| Crystal | Space group | System | Functional | Remark | Result | experimental value |
|---|---|---|---|---|---|---|
| NbTiN2 | R3m, No. 160 | - | PBEsol | - | crystallographic density Dx 5.634 g/cm³; mean NN distance 1.984 Å; lattice parameter a 3.253 Å; length of lattice vector c 16.28 Å; average distance from the Nb site to its 4 nearest neighbors 2.049 Å | - |
| ordered Cd0.5Hg0.5S0.5Se0.5 | P3m1, No. 156 | - | r²SCAN+D3(BJ) | - | average volume per atom 27.1 A^3/atom | - |
| Al3AsSb2 | I-4m2, No. 119 | - | PBEsol | - | Debye temperature ΘD from the average sound velocity 307.4 K; reciprocal of the direction-averaged inverse hole effective mass 0.180 m0 | - |
| cristobalite-like BPO4 | - | biaxially strained by +1% in the (100) plane | PBEsol+D3 | - | calculated Eg (direct) 8.131 eV | - |
| rhombohedral Sb | - | pressurized to 0.5 GPa | PBEsol | doubtful | electronic DOS in a window of about ±0.2 eV centered on the Fermi energy 0.088 states/eV per atom; isotropically averaged Drude plasma energy 2.565 eV; intraband plasma frequency ωp (E ∥ ab) 2.833 eV; product of resistivity and electron mean free path, averaged over directions 70.01 10⁻¹⁶ Ω m²; bulk resistivity × MFP, basal plane 59.24 10⁻¹⁶ Ω m²; out-of-plane (c-axis) ρλ product 110.0 10⁻¹⁶ Ω m² | - |
| 3R-CuAlO2 | - | - | PBEsol | - | average volume per atom 9.9 A^3/atom | volume 10.04 Å³/atom (diffraction) |
| Li3Au | Fm-3m | +3% uniaxial strain along [001], other dimensions held | PBEsol | - | electronic DOS in a window of about ±0.2 eV centered on the Fermi energy 0.330 states/eV per atom; average vF 7.282 10⁵ m/s; isotropically averaged Drude plasma energy 5.866 eV; intraband plasma frequency ωp (E ∥ ab) 5.851 eV; Drude plasma energy ħω_p along the c axis 5.894 eV; energy relative to the unstrained structure 1.615 meV atom⁻¹ | - |
| NaZnSb | P4/nmm, No. 129 | pressurized to 1 GPa | PBE+D3(BJ) | doubtful: the cell isn't fully relaxed | electronic DOS in a window of about ±0.2 eV centered on the Fermi energy 0.079 states/eV per atom | - |
| Ir | - | - | PBE | - | stiffness matrix element C11 545.3 GPa; stiffness matrix element C12 236.5 GPa; stiffness matrix element C44 253.2 GPa; Poisson's ratio (Voigt–Reuss–Hill average) 0.246; aggregate compressional wave velocity VP 5.300 km s⁻¹; speed of sound (shear waves, polycrystal) 3.076 km s⁻¹ | C11 590 GPa (fcc), C12 242 GPa (fcc, 298 K), C44 263 GPa (fcc), Poisson's ratio 0.26, longitudinal speed of sound 5.38 km/s (298 K), transverse speed of sound 3050 m/s (fcc) |
| TlLi2Sb | Fm-3m, No. 225 | - | r²SCAN | - | average volume per atom 21.8 A^3/atom | - |
| cubic ZnS | - | - | PBEsol | - | Poisson's ratio (Voigt–Reuss–Hill average) 0.308; aggregate compressional wave velocity VP 5.472 km s⁻¹; speed of sound (shear waves, polycrystal) 2.883 km s⁻¹; Debye temperature ΘD from the average sound velocity 358.1 K | Poisson's ratio 0.31 (sphalerite), longitudinal speed of sound 5.398 km/s (295 K, Voigt-Reuss-Hill average of measured elastic constants), transverse speed of sound 2.56 km/s (sphalerite, mean value for mineral), Debye temperature 315 K (zincblende) |
| rock-salt NaCl | Fm-3m | at 6 GPa | PBEsol | doubtful; without LO-TO splitting | top zone-centre optical mode 242 1/cm | NaCl (Fm-3m): highest zone-centre phonon 164 cm⁻¹ (film, far-infrared transmission) |